{"compound": "ordered CdS0.25Se0.75", "space_group": "Pmmm, no. 47", "system": "on the lattice of Sn4SSe3", "method": "PBEsol", "remark": "without LO-TO splitting", "highest zone-center phonon frequency [cm-1]": 148}
{"compound": "CuPtSr", "space_group": "P-6m2, no. 187", "method": "PET-OMAD-S (machine-learned potential)", "remark": "without LO-TO splitting", "highest zone-center phonon frequency [cm-1]": 223}
{"compound": "Sr2AuO2Br", "space_group": "R-3m", "method": "r2SCAN", "remark": "without LO-TO splitting", "highest zone-center phonon frequency [cm-1]": 595}
{"compound": "Sc2O3", "space_group": "Pbcn", "system": "on the lattice of In2O3", "expt.": "unstrained Sc2O3 (Ia-3): highest zone-centre phonon = 669 cm⁻¹ (powder, Raman)", "method": "PBEsol", "remark": "without LO-TO splitting", "highest zone-center phonon frequency [cm-1]": 551}
{"compound": "AuTi3", "space_group": "P4/mmm, no. 123", "system": "+2% biaxial strain in the (001) plane, other dimensions held", "method": "HSE06", "remark": "without LO-TO splitting", "highest zone-center phonon frequency [cm-1]": 247}
{"compound": "ordered Ga0.375Al0.625As0.5P0.5", "space_group": "R3m, no. 160", "method": "PBEsol", "remark": "without LO-TO splitting", "highest zone-center phonon frequency [cm-1]": 458}
{"compound": "ordered Mg0.5Zn0.5S0.75Te0.25", "space_group": "R3m, no. 160", "method": "r2SCAN", "remark": "without LO-TO splitting", "highest zone-center phonon frequency [cm-1]": 396}
{"compound": "ZrGeO4", "space_group": "I41md, no. 109", "expt.": "ZrGeO4 (I41/a): highest zone-centre phonon = 802 cm⁻¹ (powder, Raman spectroscopy)", "method": "MACE-MPA-0 (machine-learned potential)", "remark": "without LO-TO splitting", "highest zone-center phonon frequency [cm-1]": 766}
{"compound": "ordered Rb0.5K0.5F", "space_group": "Fm-3m, no. 225", "method": "PBEsol", "remark": "without LO-TO splitting", "highest zone-center phonon frequency [cm-1]": 193}
{"compound": "Pb2MgI6", "space_group": "C2/m, no. 12", "system": "+3% uniaxial strain along [010], other dimensions held", "method": "r²SCAN+D3(BJ)", "remark": "without LO-TO splitting", "highest zone-center phonon frequency [cm-1]": 213}
{"compound": "CaSiSeO6", "space_group": "P312, no. 149", "method": "SevenNet-0 (machine-learned potential)", "remark": "without LO-TO splitting", "highest zone-center phonon frequency [cm-1]": 775}
{"compound": "B1 InN", "system": "-1.5% uniaxial strain along [110]", "expt.": "InN (F-43m): highest zone-centre phonon = 457 cm⁻¹ (film, Raman scattering)", "method": "GFN1-xTB (tight binding)", "remark": "without LO-TO splitting", "highest zone-center phonon frequency [cm-1]": 265}
{"compound": "Pb2Cu2ScCa", "space_group": "P-3m1, no. 164", "system": "+1.5% biaxial strain in the (0001) plane, other dimensions held", "method": "HSE06", "remark": "without LO-TO splitting", "highest zone-center phonon frequency [cm-1]": 207}
{"compound": "ZnIn2TiO6", "space_group": "R3", "method": "PBEsol", "remark": "without LO-TO splitting", "highest zone-center phonon frequency [cm-1]": 663}
{"compound": "InPS3", "space_group": "Cmc21, no. 36", "method": "MACE-MPA-0+D3(BJ) (machine-learned potential)", "remark": "without LO-TO splitting", "highest zone-center phonon frequency [cm-1]": 387}
{"compound": "SnAl4Ni", "space_group": "P4/mmm, no. 123", "method": "HSE06", "remark": "without LO-TO splitting", "highest zone-center phonon frequency [cm-1]": 346}
{"compound": "Cs2MgZnSTe2", "space_group": "Cm", "method": "r2SCAN", "remark": "without LO-TO splitting", "highest zone-center phonon frequency [cm-1]": 383}
{"compound": "InAl2NAs2", "space_group": "Cm", "system": "on the lattice of InAl2NSb2", "method": "r2SCAN", "remark": "without LO-TO splitting", "highest zone-center phonon frequency [cm-1]": 828}
{"compound": "ordered MgSe0.125S0.125Te0.75", "space_group": "Pm, no. 6", "method": "PBEsol", "remark": "without LO-TO splitting", "highest zone-center phonon frequency [cm-1]": 315}
{"compound": "VAg3Te4", "space_group": "P-43m, no. 215", "method": "HISS", "remark": "without LO-TO splitting", "highest zone-center phonon frequency [cm-1]": 278}
{"compound": "Bi3Al3Cd2ZnSe3", "space_group": "Cm, no. 8", "method": "r2SCAN", "remark": "without LO-TO splitting", "highest zone-center phonon frequency [cm-1]": 336}
{"compound": "Nb2PbO6", "space_group": "C2/m, no. 12", "system": "+1.5% biaxial strain in the (001) plane", "method": "MACE-MPA-0 (machine-learned potential)", "remark": "without LO-TO splitting", "highest zone-center phonon frequency [cm-1]": 796}
{"compound": "Nb4VCrC2N4", "space_group": "Cm", "method": "r2SCAN", "remark": "without LO-TO splitting", "highest zone-center phonon frequency [cm-1]": 684}
{"compound": "Al3NP2", "space_group": "P3m1", "system": "at 20 GPa", "method": "r2SCAN", "remark": "without LO-TO splitting", "highest zone-center phonon frequency [cm-1]": 784}
{"compound": "ordered CuS0.5Te0.5", "space_group": "R3m, no. 160", "method": "PBEsol", "remark": "without LO-TO splitting", "highest zone-center phonon frequency [cm-1]": 331}
{"compound": "Ga5N4Sb", "space_group": "Cm, no. 8", "method": "MACE-MPA-0 (machine-learned potential)", "remark": "without LO-TO splitting", "highest zone-center phonon frequency [cm-1]": 488}
{"compound": "Sc2SrS4", "space_group": "I422, no. 97", "method": "PBEsol", "remark": "without LO-TO splitting", "highest zone-center phonon frequency [cm-1]": 393}
{"compound": "In2TaTi3", "space_group": "P4/mmm, no. 123", "system": "at 10 GPa", "method": "HISS+SOC", "remark": "without LO-TO splitting", "highest zone-center phonon frequency [cm-1]": 285}
{"compound": "MgLu2CoO6", "space_group": "R-3", "method": "PBEsol", "remark": "without LO-TO splitting", "highest zone-center phonon frequency [cm-1]": 691}
{"compound": "SrSiF6", "space_group": "Fm-3m, no. 225", "method": "LDA", "remark": "without LO-TO splitting", "highest zone-center phonon frequency [cm-1]": 724}
{"compound": "AlZn3", "space_group": "C2/m, no. 12", "system": "-1% biaxial strain in the (010) plane", "method": "PBEsol", "remark": "without LO-TO splitting", "highest zone-center phonon frequency [cm-1]": 296}
{"compound": "AlIn3NP3", "space_group": "Cm, no. 8", "system": "+1.8% shear strain between [001] and [010]", "method": "GFN1-xTB (tight binding)", "remark": "without LO-TO splitting", "highest zone-center phonon frequency [cm-1]": 394}